Computed values

Formula & Space group & Method & Remark & Result & measured \\
\hline
WSc$_{6}$O$_{12}$ & R$\bar{3}$ & DFT-r2SCAN & - & net magnetic moment μ 0.00 μB/atom & - \\
TlBrCl & I4$_{1}$ & DFT-HSE06 & - & calculated minimum vertical gap between the valence and conduction bands 2.76 eV & - \\
YSrKF$_{6}$ & P$\bar{6}$ & an estimate of Ce³⁺'s light (PBEsol ΔSCF and a learned potential's force constants, scaled to measurement) & - & estimated photon energy of 5d → 4f emission from trivalent cerium 4.67 eV & - \\
sodium azide & R$\bar{3}$m & HSE06+D3 & - & formation energy from the elements -0.08 eV per atom & formation enthalpy = 0.0562 eV/atom (298.15 K) \\
Ga$_{10}$ScLu$_{5}$O$_{24}$ & I$\bar{4}$c2 & a learned potential, harmonic, on a structure that the potential relaxed and DFT didn't & - & wavenumber of the lowest-lying q = 0 optical phonon computed with an ML potential (negative for an unstable mode) 85 1/cm; highest Γ-point phonon frequency without LO-TO splitting (machine-learning potential) 789 1/cm; lowest phonon frequency at cell-doubling wavevectors from a machine-learning potential (negative if imaginary) 80 1/cm; imaginary soft-mode frequency from an ML potential (most negative value, 0 if none) 0 1/cm; upper limit of the phonon spectrum predicted by an ML potential 789 1/cm; first moment of the normalised phonon DOS from a machine-learned potential 376 1/cm & - \\
SrCu2Se2 & Pnma & DFT-r2SCAN & - & calculated minimum vertical gap between the valence and conduction bands 0.84 eV & - \\
TbNiSb2 & P4/nmm & DFT-r2SCAN & 4f moments left out & net magnetic moment μ 0.00 μB/atom & - \\
AuCa$_{4}$Si$_{3}$ & Amm2 & DFT-r2SCAN & - & volume 24.5 Å³ per atom & - \\